First-principles data

Ca3O6W in P21/c, No. 14 was studied in HSE06@PBE, where its calculated band gap equals 4.98 eV. Experimentally, it has a band gap of 3.6 eV (powder, diffuse reflectance).
Within DFT-PBEsol, ordered Al1.5In0.5O3 in R3, No. 146 (lattice fixed to that of Al3GaO6) is found to have a calculated band gap of 4.12 eV.
In2N5Sc2Y in Cmmm, No. 65 was studied in DFT (r2SCAN), where its calculated band gap equals 1.06 eV.
cubic O3PbTi (starting symmetry: Pmmm) was studied in hybrid DFT (HSE06), where its calculated band gap equals 2.72 eV.
Within DFT (LDA), O5V2 in Pmma, No. 51 (lattice fixed to that of Ta2O5) is found to have a calculated band gap of 0.00 eV. In experiments on unstrained O5V2 (Pmmn), the band gap is 2.2 eV.
Within B3LYP, ordered In0.5Al0.5N in P3m1, No. 156 is found to have a calculated band gap of 2.06 eV. In the lab, In0.5Al0.5N (alloy, wurtzite, P63mc) shows an optical gap of 2.56 eV (film, sputtered on sapphire, degenerate n-type 10^20-10^21 cm-3, Burstein-Moss shifted).
Within DFT (LDA), AlLaO3 in I4/mcm, No. 140 is found to have a calculated band gap of 3.28 eV. Experiment gives AlLaO3 (perovskite) a band gap of 5.6 eV (d-state bandgap).
Al4HfZrC5 in R3m (+2.4% biaxial strain in the (0001) plane, other dimensions held) was studied in vdW-DF2, where its calculated band gap equals 0.00 eV.